Simulation summary

Within r²SCAN, Ti2Ni2Zn3 (C2/m) (on the lattice of Hf2Ni2Zn3) is found to have a theoretical band gap of 0.00 eV.
rhombohedral Ti₂WZr₂C₅ (R3̄m) was studied in PBEsol, where its theoretical band gap equals 0.00 eV.
Within PBEsol+D3, monoclinic TlSeS (P2₁/c) (under 3 GPa pressure) is found to have a theoretical band gap of 0.20 eV.
Within LAK, tetragonal LuTaO₄ (lutetium tantalate) (I4₁/a) (under 20 GPa pressure) is found to have a theoretical band gap of 4.90 eV.
Within evGW0@r²SCAN, cubic Xe (xenon) (Fm3̄m) is found to have a theoretical band gap of 10.15 eV. In experiments on Xe (solid, Fm-3m), the band gap is 9.27 eV.
monoclinic Sn₃Cd₃Se₅Te (C2/m) was studied in vdW-DF3-opt2, where its theoretical band gap equals 0.00 eV.
hexagonal Pt₂NiCo (P6̄m2) was studied in r²SCAN+rVV10, where its theoretical band gap equals 0.00 eV.
Within HSE06, trigonal CdCrO₆I (P3̄1c) (in the ferromagnetic phase) is found to have a theoretical band gap of 2.76 eV.
Within DD-r²SCANH, C28H20N2O2S2 (P21/c) is found to have a theoretical band gap of 2.57 eV.
Within rev-vdW-DF2, monoclinic MoSe₂ (molybdenum diselenide) (P2₁/m) is found to have a theoretical band gap of 0.00 eV. Measurements on MoSe2 (2H, P63/mmc) find a band gap of 1.14 eV (single crystal, 300 K, photoluminescence).
Within PBE0, cubic AgCs₂SbF₆ (Fm3̄m) is found to have a theoretical band gap of 4.37 eV.
trigonal Al₃Cu₂Ir (P3̄m1) was studied in HSE06, where its theoretical band gap equals 0.00 eV.
hexagonal Ir₅Ca (P6/mmm) was studied in LDA, where its theoretical band gap equals 0.00 eV.
tetragonal Os₂YGe₂ (I4/mmm) was studied in MGGAC, where its theoretical band gap equals 0.00 eV.
Within vdW-DF2, VSb3Se8 (R-3m) is found to have a theoretical band gap of 0.00 eV.
rhombohedral NiSrSb₂O₆ (R3) was studied in PBEsol+SOC, where its theoretical band gap equals 1.24 eV.
Within HSE06, monoclinic HgPbTe₂ (C2/m) (C2/m-ordered) is found to have a theoretical band gap of 0.00 eV.
orthorhombic Pb₂NiBa (Cmcm) was studied in HSE03, where its theoretical band gap equals 0.00 eV.
orthorhombic BiYO₂Se (Cmcm) (biaxial ε_∥ = +2.4%, (100) plane) was studied in HSE06, where its theoretical band gap equals 2.13 eV.
Within HSE06, BaNb5O8 (P4/m) (+1.5% biaxial strain in the (001) plane, other dimensions held) is found to have a theoretical band gap of 0.00 eV.
monoclinic ordered Mo₀.₅W₀.₅Pt₂Si₃ (Pm) (biaxial ε_∥ = -1%, (001) plane) was studied in OFR2, where its theoretical band gap equals 0.00 eV.
CrVZrN3 (P3m1) (+1.5% biaxial strain in the (0001) plane, other dimensions held) was studied in PBEsol, where its theoretical band gap equals 0.00 eV.
Within r²SCAN+rVV10, Sn2CdBr6 (P-31m) (on the lattice of Pb2CdBr6) is found to have a theoretical band gap of 2.46 eV.
L12 Fe3Ga (Pm-3m) (+1.5% uniaxial strain along [111]) was studied in HSE06, where its theoretical band gap equals 0.00 eV.